MgSm2Y [P4mm] by DFT-HSE06 => volume 38 Å³/atom
CrCu3 [Fm-3m, No. 225] by DFT-PBEsol (remark: not the ground state) => volume 12 Å³/atom
Ta6C5 [C2/m, No. 12], +2% biaxial strain in the (001) plane by DFT-HSE06 => volume 12 Å³/atom
orthorhombic cadmium diphosphide, -1% uniaxial strain along [010] by DFT-r2SCAN => volume 23 Å³/atom; vs measured: unstrained CdP2 (Pna21): volume 23.07 Å³/atom (diffraction)
Ba2CdB2O6 [C2/m, No. 12], +2% uniaxial strain along [010] by DFT-PBEsol => volume 13 Å³/atom
IrGe2 [Pnnm] by r2SCAN+rVV10 => volume 17 Å³/atom
ZnCu2 [Fd-3m] by DFT-PBEsol => volume 13 Å³/atom
GaSiO3 [P-31m] by DFT-PBEsol => volume 11 Å³/atom
LaYGaZn [F-43m, No. 216] by r2SCAN+D3(BJ) => volume 24 Å³/atom
SrZrAs2O8 [C2/m, No. 12], at 8 GPa by BEEF-vdW => volume 14 Å³/atom
Rb3LuBr6 [R-3] by DFT-r2SCAN => volume 40 Å³/atom
Hf3Zn2In [P4/mmm, No. 123] by DFT-PBEsol => volume 18 Å³/atom
BeCdSn2SbAs3 [Cm] by SG4 => volume 26 Å³/atom
BaCoCu2O4 [P4/mmm, No. 123] by CHGNet 0.3.0 (machine-learned potential) => volume 15 Å³/atom
Cu5Ge [P2/m, No. 10] by r2SCAN+SOC => volume 12 Å³/atom
SiSeS [I212121] by PET-OMAD-S (machine-learned potential) => volume 24 Å³/atom
GaAl5As6 [P-4m2, No. 115] by PET-OMAD-S+D3(BJ) (machine-learned potential) => volume 22 Å³/atom
HfSnO4 [C2/m, No. 12] by PET-OMat-S (machine-learned potential) => volume 14 Å³/atom
Zr4RuCu [Cmmm, No. 65], -0.5% biaxial strain in the (100) plane by DFT-r2SCAN => volume 19 Å³/atom
Ni2Cd3 [P-3m1] by MS-B86bl => volume 17 Å³/atom
In4GaN2Sb3 [R3m, No. 160] by PET-OMat-S (machine-learned potential) => volume 26 Å³/atom
MgCd5ZnTe7 [R3m, No. 160] by DFT-r2SCAN => volume 34 Å³/atom
niobium diboride [P6_3/mmc, No. 194] by DFT-HSE06 => volume 10 Å³/atom
PbMg4TeS2Se2 [Cm, No. 8] by SOGGA => volume 22 Å³/atom